Crystal & Space group & System & Theory & Result & experiment \\
\hline
cuprite (copper(I) oxide) & - & element: Cu & harmonic phonons in HSE06 (as a correction to r2SCAN's) & lowest HSE06 optical phonon frequency at Γ (negative if imaginary) 91 cm-1; highest Γ-point phonon frequency without LO-TO splitting (HSE06) 626 cm-1; wavenumber of the softest cell-doubling phonon with the HSE06 hybrid functional (negative when imaginary) 49 cm-1; frequency of the most unstable phonon mode in HSE06 (negative, or 0 if all modes are stable) 0 cm-1; highest HSE06 phonon frequency 651 cm-1; average phonon frequency (HSE06) 271 cm-1 & highest zone-centre phonon 605 cm⁻¹ (cuprite, single crystal, infrared reflectance with Kramers-Kronig transformation) \\
BaGe3(0001) slab & P63/mmc & - & r2SCAN meta-GGA & work function φ 3.20 eV & - \\
Ag2PdO3 & R3c & temperature: 900, bands: hse06, carriers: electrons, doping: 19 & perturbation theory (r2SCAN) & clamped-ion permittivity ε_∞ used for AMSET transport calculations 12.8 & - \\
Bi3PdGe2Sb3O18 & P312 & - & r2SCAN+rVV10 & K_0 160 GPa & - \\